| formula | space group | case | functional | net magnetic moment [μB/atom] | measured |
|---|---|---|---|---|---|
| Ge$_2$V$_2$Te$_5$ | P-3m1 | +4.5% shear deformation between [1-100] and [11-20] | rVV10 | 0.45 | - |
| vanadium(III) chloride | - | two-dimensional (2D) nanosheet, biaxial in-plane strain ε = +4.5% | r2SCAN | 0.50 | - |
| Al$_6$CoIr$_5$ | Cmmm | - | PBE | 0.05 | - |
| Ba3SrCr4O12 | Pmmm | - | PBE+U | 0.40 | - |
| manganese monosilicide | P6$_3$/mmc | starting model isostructural with NiAs | optB88-vdW | 0.07 | MnSi (P213): saturation moment per atom 0.2 μB (below Curie temperature) |
| vanadium dioxide | Imma | in the ferromagnetic phase | PBEsol | 0.33 | - |
| LiCoPO4 | Pnma | +3% uniaxial strain along [010], other dimensions held | PBE | 0.43 | unstrained LiCoPO4 (olivine, orthorhombic, Pnma): saturation moment per atom 0.5143 μB (along b, pulsed-field magnetization) |
| AgVLu | Fmm2 | - | revPBE | 0.00 | - |
| SnRuSr$_2$O$_6$ | I4/m | uniaxial strain ∥ [001]: +1% | optB86b-vdW | 0.20 | - |
| CuNiRh | I4mm | - | rSCAN | 0.53 | - |
| alpha-molybdenum trichloride | - | - | HSE06@PBE | 0.00 | - |
| Mn2PdZn | P4/mmm | on the lattice of Mn2AuZn | revTPSS | 2.06 | - |